Calculated properties

| Formula | Symmetry | System | Theory | Result | expt. |
|---|---|---|---|---|---|
| rocksalt titanium nitride | - | under +3% shear between [001] and [110] | MEAM (force field) | energy difference ΔE with respect to the unstrained lattice 4.917 meV/atom; shear stress component 5.505 GPa | - |
| NbFePb2O6 | #25 | spin-unpolarized | r2SCAN meta-GGA | computed band gap Eg 0.00 eV | PbFe0.5Nb0.5O3 (perovskite, Cm): band gap = 2.67 eV (ceramic) |
| Nb2Ti2HfN5 | #160 | -3% uniaxial strain parallel to [11-20] | DFT (PBEsol) | volume per atom 10.1 Å³ per atom | - |
| GaInS3 | #161 | - | DFT (PBE) | lattice constant a 6.445 Å; c lattice constant 17.33 Å; calculated density 4.487 g/cm³; largest S–ligand distance in the first coordination shell 2.699 Å | - |
| In3ClBr2 | P-6m2 | - | DFT-LDA | minimum optical phonon frequency ω_min at the Γ point (imaginary modes negative) 32.07 cm⁻¹ | - |
| InAgAu3 | #156 | +2% (0001) biaxial strain, out-of-plane dimension fixed | DFT-LDA | D(E) averaged from about 0.2 eV below to about 0.2 eV above EF 0.323 states/eV per atom; energy difference ΔE with respect to the unstrained lattice 12.45 meV/atom; half-trace of the in-plane stress tensor (compression negative) 4.960 GPa | - |
| Al3N2Sb | P3m1 | - | DFT (PBE) | calculated density 4.063 g/cm³; average nearest-neighbor distance 2.051 Å; lattice constant a 3.116 Å; c lattice constant 11.22 Å; mean distance between the antimony site and the 4 closest atoms 3.028 Å | - |
| GaSiN2 | P63/mmc | - | rev-vdW-DF2 | D(E) averaged from about 0.2 eV below to about 0.2 eV above EF 0.413 states/eV per atom | - |
| SnPbI4 | #166 | +1.5% (0001) biaxial strain, out-of-plane dimension fixed | rev-vdW-DF2 | average nearest-neighbor distance 3.241 Å; minimum distance from Sn to its nearest neighbors 3.223 Å; largest Sn–ligand distance in the first coordination shell 3.223 Å | - |
| α-PbO2-type SnO2 | Pbcn | - | CHGNet 0.3.0+D3(BJ) (machine-learned potential) | volume per atom 12.2 Å³ per atom | SnO2 (P42/mnm): volume = 11.92 Å³/atom (diffraction) |
| CoWP | Pnma | +0.5% uniaxial strain along [010] | r2SCAN meta-GGA | D(E) averaged from about 0.4 eV below to about 0.4 eV above EF 0.549 states/eV per atom; energy difference ΔE with respect to the unstrained lattice 0.217 meV/atom; stress along the uniaxial loading direction (positive for tension) 1.233 GPa | - |
| TiSnS3Se | P3m1 | - | PBE+D3(BJ) | Voigt–Reuss–Hill shear modulus 25.23 GPa; Hill Young's modulus EH 62.19 GPa; elastic modulus C11 129.5 GPa; elastic modulus C12 30.74 GPa; elastic modulus C13 13.66 GPa; elastic modulus C33 38.13 GPa | - |
| CaTiO3 | Imma | - | r2SCAN meta-GGA | computed direct gap Eg,dir 2.709 eV | CaTiO3 (orthorhombic perovskite, Pnma): smallest direct gap = 3.5 eV (Gamma-Gamma, approximate) |
| FeTaSe4 | P-6m2 | no spin | rVV10 | volume per atom 21.1 Å³ per atom | - |
| In5GaN6 | #156 | - | PET-OMat-S+D3(BJ) (machine-learned potential) | volume per atom 15.1 Å³ per atom | - |
| Ga4PAs3 | #38 | (001)-plane biaxial strain: -1.5% | GFN1-xTB (tight binding) | energy difference ΔE with respect to the unstrained lattice 3.058 meV/atom; half-trace of the in-plane stress tensor (compression negative) -1.410 GPa | - |